DFT results

Crystal; Space group; Case; Method; Remark; Result; expt.
monoclinic ordered AgInTe₀.₅S₁.₅; C2, #5; -; MACE-MPA-0 (machine-learned potential); -; bulk modulus 42 GPa; -
Mg3Mn3Se4Te2; P3m1; -; PBEsol; not the ground state; bulk modulus 44 GPa; -
tetragonal Sr-Pt-Zn-Al compound SrPt₂ZnAl; I4̄m2, #119; -; r²SCAN; -; "density of states within about 0.2 eV of the Fermi level 0.389 states/eV per atom; Drude plasma energy (mean over directions) 5.635 eV; Drude plasma energy (in the basal plane) 5.724 eV; Drude plasma energy (along c) 5.453 eV; resistivity times mean free path, ρλ (mean over directions) 13.09 10⁻¹⁶ Ω m²; resistivity times mean free path, ρλ (in the basal plane) 12.36 10⁻¹⁶ Ω m²"; -
rhombohedral Cd₃Hg₂Zn₂S₇ (cadmium mercury zinc sulfide); R3m, #160; -; PBEsol; -; bulk modulus 64 GPa; -
triclinic K₆B₂Sb₃As; P1, #1; -; PBEsol+D3(BJ); doubtful: it includes the strain energy of another functional's geometry; formation energy -0.16 eV per atom; -
hexagonal tantalum carbide (TaC); P6̄2m, #189; -; PBEsol; -; volume 11.9 Å³ per atom; TaC (Fm-3m): volume = 11.04 Å³/atom (diffraction)
orthorhombic ordered In₀.₈Al₀.₂P₀.₂As₀.₈; Imm2, #44; +1% uniaxial strain along [100]; SOGGA11; -; "energy relative to the unstrained cell 0.462 meV/atom; uniaxial stress, positive in tension 0.605 GPa"; -
YZr3; Pmm2; -; rMS-RPBEl; -; volume 25.4 Å³ per atom; -
tetragonal La-Hf-Ga compound LaHf₂Ga₂; I4/mmm, #139; -; r²SCAN; -; formation energy -0.42 eV per atom; -
monoclinic ordered BeZn₀.₅Cd₀.₅Se₂; Pm, #6; -; r²SCAN; -; "mean distance from Zn to its 4 nearest neighbours 2.451 Å; mean distance from Cd to its 4 nearest neighbours 2.611 Å"; -
tetragonal iron trigallide (FeGa₃); P4₂/mnm, #136; -; PBEsol; -; formation energy -0.28 eV per atom; formation enthalpy = -99.2 kJ/mol (powder, 298 K, direct synthesis calorimetry)
hexagonal Li-Lu-Zn-Ag compound Li₃Lu₃Zn₂Ag; P6̄2m, #189; -; PBEsol; -; formation energy -0.15 eV per atom; -
monoclinic K₂ScInO₄ (potassium scandium indium oxide); P2/m, #10; -; PBEsol; -; volume 13.9 Å³ per atom; -
tetragonal TlInSeBr₆; I4̄, #82; -; r²SCAN; doubtful: the cell and its end members may not have kept one structure; energy of mixing from Tl2SeBr6 and In2SeBr6 in the I4/m structure 0.031 meV/atom; -
trigonal GaAl₅N₆ (gallium aluminum nitride); P31m, #157; -; PBEsol; without LO-TO splitting; highest zone-center phonon 723 cm⁻¹; -
Pt2Ni2GeSi; P4mm; -; PBEsol+DMFT; -; calculated band gap 0.00 eV; -
orthorhombic Li₅NBr₂; Immm, #71; +1.12% shear strain between [010] and [100]; HSE06; without LO-TO splitting; highest zone-center phonon 657 cm⁻¹; -
orthorhombic Co-Pd-Ag-In compound CoPdAgIn; Pmmm, #47; +4.5% shear strain between [001] and [010]; r²SCAN; -; lowest optical phonon at the zone centre (negative if imaginary) 92.29 cm⁻¹; -
tetragonal AgMn₂InTe₄ (silver manganese indium telluride); I4̄2m, #121; +0.75% biaxial strain in the (001) plane; mBJ; -; magnetic moment 0.00 μB per atom; -
monoclinic Cu-Ag-In compound CuAg₃In₂; P2/m, #10; -; SOGGA11; -; calculated band gap 0.00 eV; -
rhombohedral Pt₃O₈ (platinum oxide); R3̄, #148; -; LDA; -; density of states within about 0.4 eV of the Fermi level 0.644 states/eV per atom; -
monoclinic ordered Ga₀.₂₅Al₀.₇₅P₀.₇₅Sb₀.₂₅; Cm, #8; -2% uniaxial strain along [010]; r²SCAN; without LO-TO splitting; highest zone-center phonon 426 cm⁻¹; -
rhombohedral Ni-Au-In compound NiAuIn₂; R3m, #160; -; PBEsol; -; elastic constant C44 9.69 GPa; -
rhombohedral CdSiBr₆; R3̄, #148; -; LDA; doubtful; "mean electronic relative permittivity 5.665; long-wavelength refractive index (mean over directions) 2.380"; -